Simulation summary

r2SCAN meta-GGA run on Ga2Al3N5 in Imm2 finished: density = 4.461 g/cc, mean nearest-neighbour distance = 1.898 Å, lattice constant a = 3.126 Å, length of lattice vector b = 15.64 Å, unit cell dimension c = 4.422 Å, avg. NN distance at the N site (4 neighbors) = 1.915 Å
r2SCAN+rVV10 run on GeClBr in Pnma, no. 62 finished: density = 3.894 g/cc, mean nearest-neighbour distance = 2.441 Å, lattice constant a = 8.401 Å, length of lattice vector b = 3.875 Å, unit cell dimension c = 9.849 Å, avg. NN distance at the Br site (2 neighbors) = 2.651 Å
r2SCAN meta-GGA run on Ca2IrRhAg in Cm finished: density = 7.577 g/cc, mean nearest-neighbour distance = 2.710 Å, mean Rh–neighbor distance (10 nearest neighbors) = 2.916 Å, mean Ir–neighbor distance (10 nearest neighbors) = 2.916 Å
r2SCAN meta-GGA run on Mg2SbN in R-3m, no. 166 finished: density = 4.587 g/cc, mean nearest-neighbour distance = 2.408 Å, lattice constant a = 3.251 Å, unit cell dimension c = 21.88 Å, avg. NN distance at the Sb site (12 neighbors) = 3.243 Å
r2SCAN meta-GGA run on ScHf2N in Cmmm, no. 65 finished: density = 9.735 g/cc, mean nearest-neighbour distance = 2.228 Å, lattice constant a = 4.781 Å, length of lattice vector b = 9.296 Å, unit cell dimension c = 3.193 Å, avg. NN distance at the Hf site (2 neighbors) = 2.174 Å
r2SCAN+D3(BJ) run on Ba2Ca2IBr7 in Cm finished: density = 3.700 g/cc, mean nearest-neighbour distance = 2.986 Å, lattice constant a = 12.79 Å, length of lattice vector b = 9.106 Å, unit cell dimension c = 10.25 Å, lattice angle β of the conventional cell = 128.5 degrees
rVV10 run on HfVSe2Te2 in P-6m2, no. 187 finished: density = 6.879 g/cc, mean nearest-neighbour distance = 2.748 Å, lattice constant a = 3.647 Å, unit cell dimension c = 13.47 Å, avg. NN distance at the V site (6 neighbors) = 2.607 Å
r2SCAN meta-GGA run on Sn3AsO4F3 in R3, no. 146 finished: density = 4.537 g/cc, mean nearest-neighbour distance = 1.901 Å, lattice constant a = 12.15 Å, unit cell dimension c = 4.744 Å
r2SCAN meta-GGA run on BaLaAuGa in F-43m, no. 216 finished: density = 7.627 g/cc, mean nearest-neighbour distance = 3.373 Å, lattice constant a = 7.791 Å, avg. NN distance at the Ba site (8 neighbors) = 3.373 Å
HSE06 hybrid DFT run on K2CaZrS4 in P2/m, no. 10 finished: density = 2.821 g/cc, mean nearest-neighbour distance = 2.757 Å, lattice constant a = 6.937 Å, length of lattice vector b = 3.936 Å, unit cell dimension c = 7.616 Å, lattice angle β of the conventional cell = 107.1 degrees
r2SCAN meta-GGA run on FrCs3At4 in Im-3m finished: density = 5.694 g/cc, mean nearest-neighbour distance = 4.106 Å, lattice constant a = 9.482 Å, mean Fr–neighbor distance (8 nearest neighbors) = 4.106 Å, mean Cs–neighbor distance (8 nearest neighbors) = 4.106 Å
DFT (PBEsol) run on LiIrIn2 in Fm-3m finished: density = 10.63 g/cc, mean nearest-neighbour distance = 2.791 Å, lattice constant a = 6.447 Å, avg. NN distance at the Ir site (8 neighbors) = 2.791 Å [observed: a = 6.464 Å (diffraction)]
r2SCAN meta-GGA run on ordered Sr0.25Ca0.75AuP in C2/m, no. 12 finished: density = 7.242 g/cc, mean nearest-neighbour distance = 2.699 Å, lattice constant a = 17.77 Å, length of lattice vector b = 4.285 Å, unit cell dimension c = 7.421 Å, lattice angle β of the conventional cell = 114.7 degrees
r2SCAN meta-GGA run on NaLiSrBr4 in Cm, no. 8 finished: density = 3.296 g/cc, mean nearest-neighbour distance = 2.715 Å, lattice constant a = 15.18 Å, length of lattice vector b = 4.496 Å, unit cell dimension c = 6.880 Å, lattice angle β of the conventional cell = 110.3 degrees
r2SCAN meta-GGA run on CoNi2Si3P6 in C2 finished: density = 3.714 g/cc, mean nearest-neighbour distance = 2.187 Å, lattice constant a = 11.90 Å, length of lattice vector b = 4.951 Å, unit cell dimension c = 7.348 Å, lattice angle β of the conventional cell = 112.8 degrees
r2SCAN meta-GGA run on Nb3W3Ge2Si in P-62m, no. 189 finished: density = 11.75 g/cc, mean nearest-neighbour distance = 2.584 Å, lattice constant a = 7.011 Å, unit cell dimension c = 3.333 Å, avg. NN distance at the Nb site (13 neighbors) = 2.927 Å